monoclinic Pd5Ni (space group C2/m); DFT (r2SCAN); bulk modulus: 181 GPa
orthorhombic LaHfNO2 (space group I212121), neutral V_{Hf}, 30-site supercell; hybrid DFT (HSE06) (remark: doubtful: the moment doesn't fit the electron count, so bands are partly filled on this k-mesh); calculated widest gap near the Fermi level: 2.304 eV; calculated gap between filled and empty levels: 0.000 eV; net spin moment of the cell: 1 μB; largest spin moment on one atom: 0.737 μB; vs expt.: undoped LaHfNO2 (Pnma): band gap 3.35 eV
orthorhombic ScCuAlSn (space group Pmmm); MACE-MPA-0 (machine-learned potential); volume: 18.0 Å³/atom
tetragonal Ir3Rh (space group P4/mmm), Ni_{Ir} (next to 12 Ir), sublattice concentration 1/24; DFT (r2SCAN); substitution energy: 0.17 eV
rhombohedral YScSe2 (space group R3); DFT (r2SCAN); lattice constant a: 10.52 Å; lattice constant c: 19.40 Å
tetragonal Rh2CuAl3 (space group P4/mmm), (110) slab, 8.3-Å-thick slab; hybrid DFT (HSE06); density of states within about 0.2 eV of the Fermi level: 0.369 states/eV per atom
cubic Yb3InC (space group Pm-3m), Sn_{In}, sublattice concentration 1/8; hybrid DFT (HSE06); density of states within about 0.4 eV of the Fermi level: 1.220 states/eV per atom
orthorhombic Ca4Ir2PdPtN4 (space group Fmmm); DFT (PBEsol); volume: 16.4 Å³/atom